{"compound": "YInO3", "space_group": "#155", "method": "DFT-PBE", "calculated widest gap near the Fermi level [eV]": 2.539, "calculated gap between filled and empty levels [eV]": 2.539, "expt.": "YInO3 (P63cm): band gap = 3.8 eV (powder, diffuse reflectance edge)"}
{"compound": "HfSnS3Se", "space_group": "P3m1", "method": "PBEsol0", "calculated widest gap near the Fermi level [eV]": 1.902, "calculated gap between filled and empty levels [eV]": 1.902}